- NbAl (P6̄m2, #187): PET-OMAD-S (machine-learned potential) single-crystal elastic constant C44 86.45 GPa, Poisson's ratio (Voigt–Reuss–Hill average) 0.352, polycrystalline P-wave velocity 5.825 km/s, transverse elastic wave velocity in the polycrystal 2.780 km/s, θD from the mean sound velocity 363.4 K
- HgBe₃Se₄ (P4̄3m, #215): PBEsol theoretical band gap Eg 1.7 eV
- MgCdO2 (R-3m): HSE06 atomic volume 11 A^3/atom
- BaCa3O4 (P4/mmm): LDA (remark: doubtful) electron effective mass 0.52 m_e
- coloradoite (HgTe): PBEsol atomic volume 34 A^3/atom; vs measured: volume 33.85 Å³/atom (diffraction)
- RaAlO₆I (P312, #149): LDA (remark: without LO-TO splitting) highest Γ-point phonon frequency 707 1/cm
- Rb₂RuBr₆ (Fm3̄m, #225): LDA (remark: doubtful: it includes the strain energy of another functional's geometry) ΔEf -1.3 eV per atom
- Ag₂InGaSSe₃ (P1, #1): optPBE-vdW E_mix (ref. Ag₂In₂SSe₃ and Ag₂Ga₂SSe₃, both C2) 0.560 meV per atom
- HfZrMoIr (F4̄3m, #216): HSE06 (remark: without LO-TO splitting) highest Γ-point phonon frequency 200 1/cm
- Ga₃Al₂P₂Sb₃ (R3m, #160): HSE06 theoretical lowest direct band-gap energy E_dir 0.852 eV, hole conductivity effective mass (directional harmonic mean) 0.170 m_e
- InGaP2 (P3m1), at 0.5 GPa: PBEsol cell parameter a 3.976 Å, cell parameter along the c axis 6.581 Å, ρ_calc 4.542 g/cc, average nearest-neighbor distance 2.400 Å, shortest In nearest-neighbour distance 2.488 Å, largest In–ligand distance in the first coordination shell 2.539 Å
- SrPt₂Hg₃ (P6/mmm, #191): r2SCAN density of electronic states g(E) within roughly 0.2 eV on either side of the Fermi level 0.381 states/eV per atom
- Na₂LiInBr₆ (R3, #146): r²SCAN+D3(BJ)-ATM atomic volume 29 A^3/atom
- LiLa2TaS4O2 (P1): MACE-MPA-0 (machine-learned potential) softest optical mode frequency at q = 0 (negative if unstable) 61.55 1/cm
- ScGaAl2N4 (Pmm2), +2% biaxial strain in the (001) plane, other dimensions held: DD-RSH-CAM theoretical band gap Eg 4.5 eV
- CaPdRuSi₂ (I4̄m2, #119): WC (remark: doubtful: it includes the strain energy of another functional's geometry) ΔEf -0.8 eV per atom